{"formula": "SrTaSbO6", "sg": "P312", "xc": "PBEsol", "lowest Γ-point phonon frequency excluding acoustic modes (imaginary reported as negative) [cm^-1]": 86.58}
{"formula": "Ir2Sc4Cd", "sg": "R-3m", "xc": "MACE-MPA-0 (machine-learned potential)", "lowest Γ-point phonon frequency excluding acoustic modes (imaginary reported as negative) [cm^-1]": 71.27}
{"formula": "SnInHf4", "sg": "Cmmm", "xc": "PET-MAD-S 1.6 (machine-learned potential)", "lowest Γ-point phonon frequency excluding acoustic modes (imaginary reported as negative) [cm^-1]": 38.30}
{"formula": "GaAl4Sb5", "sg": "I-4", "xc": "PET-MAD-S 1.6 (machine-learned potential)", "lowest Γ-point phonon frequency excluding acoustic modes (imaginary reported as negative) [cm^-1]": 70.58}
{"formula": "PtCo2TiSi4", "sg": "Pm", "xc": "SevenNet-0 (machine-learned potential)", "lowest Γ-point phonon frequency excluding acoustic modes (imaginary reported as negative) [cm^-1]": 90.35}
{"formula": "W2Zr3", "sg": "I4/mmm", "xc": "PET-MAD-S 1.6 (machine-learned potential)", "lowest Γ-point phonon frequency excluding acoustic modes (imaginary reported as negative) [cm^-1]": 58.50}
{"formula": "vacancy-ordered double perovskite PtRb2Cl6", "xc": "r2SCAN", "lowest Γ-point phonon frequency excluding acoustic modes (imaginary reported as negative) [cm^-1]": 50.49, "one-third of the trace of the high-frequency dielectric tensor": 3.107, "mean long-wavelength refractive index": 1.762, "optical anisotropy Δn (n_e − n_o)": 0.000, "expt.": "refractive index 1.817 (powder, at 589 nm, grain immersion in white light)"}
{"formula": "H4SnNI3", "sg": "R3", "xc": "MACE-MPA-0 (machine-learned potential)", "lowest Γ-point phonon frequency excluding acoustic modes (imaginary reported as negative) [cm^-1]": 34.24}
{"formula": "GaCu8", "sg": "I4/mmm", "xc": "MACE-MPA-0 (machine-learned potential)", "lowest Γ-point phonon frequency excluding acoustic modes (imaginary reported as negative) [cm^-1]": 125.4}
{"formula": "Nb2GaAl3", "sg": "R-3m", "xc": "BEEF-vdW", "lowest Γ-point phonon frequency excluding acoustic modes (imaginary reported as negative) [cm^-1]": 92.10}
{"formula": "InCd2Sc3", "sg": "P4/mmm", "xc": "BEEF-vdW", "lowest Γ-point phonon frequency excluding acoustic modes (imaginary reported as negative) [cm^-1]": 78.50}
{"formula": "Co7Rh2Ru3", "sg": "P3m1", "xc": "PET-OMat-S (machine-learned potential)", "lowest Γ-point phonon frequency excluding acoustic modes (imaginary reported as negative) [cm^-1]": 38.00}